Computed values

- 2H-SnS₂ (space group No. 164), -3% biaxial strain in the (0001) plane: PBE+D3(BJ) (0001) out-of-plane strain 2.401 %
- rock-salt LaP (space group Fm-3m): PET-OMAD-S (machine-learned potential) atomic volume 26.9 Å^3/atom; vs expt.: volume = 27.18 Å³/atom (diffraction)
- PbCa₂N₂ (space group No. 139): PET-OMat-S (machine-learned potential) elastic stiffness coefficient c44 52.44 GPa, Poisson's ratio (Voigt–Reuss–Hill average) 0.225, vL (polycrystal) 5.113 km/s, transverse acoustic velocity vT in polycrystalline form 3.046 km/s, Debye temperature from elastic constants 383.1 K
- galena (PbS) (space group Fm-3m), +1% biaxial strain in the (001) plane: r²SCAN strain-induced change in total energy 2.312 meV per atom, ⟨σ∥⟩ (tension positive) 1.415 GPa
- D022 Al₃Ti (space group No. 139), at 6 GPa: PET-OMAD-S (machine-learned potential) atomic volume 14.8 Å^3/atom
- PdTe2 (space group P-3m1), at 1 GPa: PBEsol atomic volume 23.6 Å^3/atom; vs expt.: PdTe2 (P-3m1) at ambient pressure: volume = 23.90 Å³/atom (113 K, diffraction)
- RbO2 (space group I4/mmm): LDA atomic volume 17.2 Å^3/atom; vs expt.: volume = 21.23 Å³/atom (diffraction)
- LiRbO (space group No. 129): PBEsol shear modulus (VRH average) 12.35 GPa, Hill Young's modulus EH 27.84 GPa, elastic stiffness coefficient c11 77.91 GPa, elastic stiffness coefficient c12 5.25 GPa, elastic stiffness coefficient c13 4.80 GPa, elastic stiffness coefficient c33 3.87 GPa